{"formula": "HfSSe", "sg": "P3m1", "case": "two-dimensional crystal, 5-layer", "xc": "HSE06@PBE", "computed band gap [eV]": 1.38}
{"formula": "(010) MnVP2 surface", "sg": "Pmn21", "case": "thickness t = 5.3 Å", "xc": "DFT-PBEsol", "remark": "doubtful", "computed band gap [eV]": 0.00}
{"formula": "SnPbGe2", "sg": "P3m1", "xc": "DFT-PBE", "computed band gap [eV]": 0.00}
{"formula": "(11-20) Al2PAs surface", "sg": "P3m1", "case": "thickness t = 11.9 Å", "xc": "PBE+D2", "computed band gap [eV]": 1.60}
{"formula": "Bi2Se3", "case": "sheet", "xc": "PBE+D3(BJ)", "computed band gap [eV]": 0.90}
{"formula": "Sn2SeTe", "sg": "P21/m", "case": "two-dimensional crystal, 2-layer", "xc": "rev-vdW-DF2", "computed band gap [eV]": 0.72}
{"formula": "MoTeSe", "case": "two-dimensional crystal", "xc": "DFT (LDA)", "computed band gap [eV]": 1.13}
{"formula": "IrPtCoAl3", "sg": "P4mm", "xc": "DFT-PBEsol", "computed band gap [eV]": 0.00}
{"formula": "(11-20) layered hexagonal aluminum nitride surface", "case": "thickness t = 13.2 Å", "measured": "bulk AlN (wurtzite, P63mc): band gap 6.1 eV (0 K)", "xc": "HSE06@PBE", "computed band gap [eV]": 3.21}
{"formula": "rock-salt SnSe", "sg": "Fm-3m", "measured": "SnSe (orthorhombic Pnma layered): band gap 0.94 eV (powder, 300 K, diffuse reflectance)", "xc": "AM05", "computed band gap [eV]": 0.00}
{"formula": "(11-20) HfZr3 surface", "sg": "P-6m2", "case": "thickness t = 7.9 Å", "xc": "DFT-PBE", "computed band gap [eV]": 0.00}
{"formula": "Ba2SbVO6", "sg": "Pm", "xc": "HSEsol", "computed band gap [eV]": 0.00}
{"formula": "(100) orthorhombic lanthanum gallate surface", "sg": "Pnma", "case": "thickness t = 5.5 Å", "measured": "bulk LaGaO3 (orthorhombic perovskite, Pnma): band gap 4.4 eV", "xc": "DFT-PBE", "computed band gap [eV]": 2.81}
{"formula": "Ge2SSe", "sg": "Pmc21", "case": "two-dimensional crystal, 3-layer", "measured": "bulk Ge2SSe (alloy, Pnma): band gap 1.28 eV (optical absorption)", "xc": "rev-vdW-DF2", "computed band gap [eV]": 0.93}
{"formula": "BaAl2P2", "sg": "P63/mmc", "xc": "DFT-PBE", "computed band gap [eV]": 0.00}
{"formula": "InGaSe2", "sg": "P63mc", "case": "sheet, 1 layer", "xc": "PBE+D3", "computed band gap [eV]": 1.63}
{"formula": "CaPbB4C4", "sg": "I422", "xc": "HSE06@PBE", "computed band gap [eV]": 0.75}
{"formula": "(001) B1 zinc oxide surface", "case": "thickness t = 6.5 Å", "measured": "bulk ZnO (hexagonal): band gap 3.3 eV (4 K, direct)", "xc": "HSE06@PBE", "computed band gap [eV]": 2.29}
{"formula": "(11-20) InGaNAs surface", "sg": "R3m", "case": "thickness t = 3.7 Å", "xc": "PBE+D3", "computed band gap [eV]": 1.26}
{"formula": "Mg4Ag5Cd", "sg": "P4/mmm", "xc": "DFT-PBE", "computed band gap [eV]": 0.00}
{"formula": "Sr5Ta2Nb2O15", "sg": "P-3m1", "xc": "vdW-DF", "computed band gap [eV]": 3.19}
{"formula": "(100) GaAl surface", "sg": "Cmmm", "case": "thickness t = 14.2 Å", "xc": "DFT-PBEsol", "computed band gap [eV]": 0.00}
{"formula": "3R-molybdenum ditelluride", "measured": "MoTe2 (2H, P63/mmc): band gap 0.88 eV (300 K, infrared measurement at ambient conditions)", "xc": "PBE+D2", "computed band gap [eV]": 0.69}
{"formula": "MoSSe", "sg": "Cm", "case": "two-dimensional crystal, 3-layer", "measured": "MoSSe (P3m1): optical gap 1.78 eV (film, 1 layer, 0 K, photoluminescence of the neutral exciton)", "xc": "rev-vdW-DF2", "computed band gap [eV]": 0.98}
{"formula": "MgHfRe2Fe2", "sg": "Pm", "xc": "DFT-PBEsol", "computed band gap [eV]": 0.00}
{"formula": "orthorhombic germanium selenide", "case": "two-dimensional crystal, 3-layer", "measured": "GeSe (Pnma): band gap 1.26 eV (nanostructure, 4 layers, diffuse reflectance)", "xc": "DFT-PBEsol", "computed band gap [eV]": 0.88}
{"formula": "stishovite (SiO2)", "sg": "P42/mnm", "measured": "optical gap 8.75 eV (single crystal, 290 K, optical absorption threshold)", "xc": "revPBE", "computed band gap [eV]": 5.19}
{"formula": "ScZrGa2Ge2", "sg": "Amm2", "case": "(010) surface, 5.8 Å film", "xc": "DFT-PBEsol", "computed band gap [eV]": 0.00}
{"formula": "(11-20) TaWMo surface", "sg": "P3m1", "case": "thickness t = 4.5 Å", "xc": "rev-vdW-DF2", "computed band gap [eV]": 0.00}
{"formula": "(111) δ-titanium hydride surface", "sg": "Fm-3m", "case": "thickness t = 23.0 Å", "measured": "bulk TiH2 (Fm-3m): band gap 0 eV (metallic, no gap)", "xc": "optB88-vdW", "computed band gap [eV]": 0.00}
{"formula": "GaTe", "case": "sheet", "xc": "PW91", "computed band gap [eV]": 1.43}
{"formula": "Ta2S5", "sg": "C2/m", "xc": "SCAN", "computed band gap [eV]": 0.00}